## KBi2 in #227, Cs substituting for K, 1 in 8
optB86b-vdW results
remark: doubtful: the k-mesh, or the interpolation on it, may be too coarse
average DOS within approximately ±0.4 eV of the Fermi level: 0.288 states/eV per atom

## MgHgSeTe in #156, (11-20) surface, 6.7 Å film
PBEsol results
ionization energy: 5.68 eV

## Ge3SiO8 in #5, Bi substituting for Ge (site 2 of 2), 16.7% Bi
RPBE results
computed largest gap near EF: 2.968 eV
computed energy separation between the highest filled and lowest empty states: 0.470 eV

## InGa2AlP4 in #8, (010) surface, 7.8 Å film
r2SCAN results
electron affinity (EA): 3.72 eV

## Li3Ga2 in R-3m
PBE results
remark: doubtful: it includes the strain energy of another functional's geometry
formation energy per atom: -0.33 eV/atom

## LaAl6 in P4/nbm, Zr substituting for La, 1 in 4
PBE results
remark: doubtful: it includes the strain energy of another functional's geometry
substitution energy E_sub: 1.07 eV

## Ge3Si in #156, P substituting for Si (site 2 of 2), 1 in 8
PBEsol results
substitution energy E_sub: 0.24 eV

## BaMg14Ga in #38
r2SCAN results
a: 10.34 Å
b-axis length: 6.383 Å
lattice parameter c: 11.76 Å

## ZnHgTe2 in #115
PBEsol results
GH: 16.77 GPa
modulus of elasticity (Hill average): 44.81 GPa
mixing energy relative to HgTe and ZnTe in the F-43m structure: 12.77 meV per atom
isotropic Poisson ratio (VRH): 0.336
longitudinal sound velocity vl (polycrystalline): 3.129 km/s
shear sound speed (polycrystalline): 1.554 km/s

## In4TeSeS2 in #156, neutral Se-site vacancy (site 2 of 2), 48-atom cell
PBE+D3(BJ) results
computed largest gap near EF: 0.236 eV
computed energy separation between the highest filled and lowest empty states: 0.236 eV

## TiMoAl6 in #123, Sc substituting for Ti, under -1.2% of biaxial strain in the (001) plane, 1 in 4
PBE results
average DOS within approximately ±0.4 eV of the Fermi level: 0.337 states/eV per atom

## HZO in #4, neutral Hf antisite on the Zr site, 24-atom cell
PBEsol results
average outward movement of the atoms coordinating the defect site: -0.015 Å
maximum atomic displacement in the host lattice: 0.021 Å

## In3PAs2 in #44, (010) surface, 19.2 Å film
PW91 results
remark: doubtful: it includes the strain energy of another functional's geometry
surface energy γ: 0.49 J/m^2

## scandium(III) telluride in #166
MACE-MPA-0+D3(BJ) (machine-learned potential) results
volume: 28.2 Å^3/atom
measured: Sc2Te3 (Fddd): volume 29.41 Å³/atom (298 K, diffraction)

## silver
r2SCAN results
remark: doubtful
average DOS within approximately ±0.4 eV of the Fermi level: 0.298 states/eV per atom

## BeCdSSe in #160, (11-20) surface, 5.8 Å film
PBE+D3(BJ) results
computed band-gap energy: 2.34 eV

## GaAlO3 in #161
PBEsol results
computed band-gap energy: 3.96 eV
measured: GaAlO3 (alloy, R-3c): band gap 6.45 eV (film, XPS energy-loss onset)

## PdPb2 in #140, Pt substituting for Pd, 1 in 8
r2SCAN results
average DOS within approximately ±0.4 eV of the Fermi level: 0.455 states/eV per atom

## TaNbC2 in P-6m2, (11-20) surface, 9.0 Å film
PBE results
computed band-gap energy: 0.00 eV

## In2TeSe in R3m
PBE+D3(BJ) results
GH: 14.31 GPa
modulus of elasticity (Hill average): 36.10 GPa
elastic stiffness c11: 56.65 GPa
elastic stiffness c12: 17.72 GPa
elastic stiffness c13: 13.01 GPa
elastic stiffness c33: 34.26 GPa

## Ga2Al3P3As2 in #44, (100) surface, 5.9 Å film
PW91 results
ionization energy: 5.50 eV

## Ga3PAs2 in #31, (100) surface, 4.0 Å film
PBEsol results
mean distance to the closest neighbouring atom: 2.347 Å
distance between the top and bottom atomic planes of the slab: 2.577 Å
separation of the closest pair of atoms: 2.285 Å

## iron platinum, (110) thin film, about 11 Å thick ({100} on the underlying cubic axes), with Si for the outermost Fe
PBEsol results
net magnetization: 1.03 μB per atom

## W2Mo3Si3 in #15
r2SCAN results
average DOS within approximately ±0.4 eV of the Fermi level: 0.553 states/eV per atom

## SnGe in #69, neutral Sn-site vacancy, under +3% of biaxial strain in the (001) plane, 36-atom cell, Sn-rich
MACE-MPA-0 (machine-learned potential) results
formation energy: 0.66 eV

## delafossite AgInO2 in R-3m
PBEsol results
volume: 14.6 Å^3/atom
measured: volume 14.63 Å³/atom (diffraction)

## Re2Cr in #164, (0001) surface, 13.1 Å film
PBE results
remark: doubtful
mean distance to the closest neighbouring atom: 2.599 Å
distance between the top and bottom atomic planes of the slab: 10.66 Å
separation of the closest pair of atoms: 2.577 Å

## Al4As3Sb in Pmm2, neutral Sb interstitial, 32-atom cell
r2SCAN results
maximum atomic displacement in the host lattice: 1.504 Å

## InAlO3 in R3m, neutral Al vacancy, 35-atom cell
PBE0+D3(BJ) results
computed energy separation between the highest filled and lowest empty states: 2.279 eV
total magnetic moment per cell: 3 Bohr magnetons
largest atomic spin magnetic moment: 0.657 Bohr magnetons

## Hf3SSe5 in #146, two-dimensional crystal, 1 layer
optB88-vdW results
cleavage energy Ecl: 0.37 J/m^2

## lead titanate in #160
optB88-vdW results
volume: 12.7 Å^3/atom
measured: PbTiO3 (P4mm): volume 12.62 Å³/atom (298 K, diffraction)

## B2NAs in #12, (010) surface, 5.2 Å film
PBE results
mean distance to the closest neighbouring atom: 1.574 Å
distance between the top and bottom atomic planes of the slab: 4.546 Å
separation of the closest pair of atoms: 1.359 Å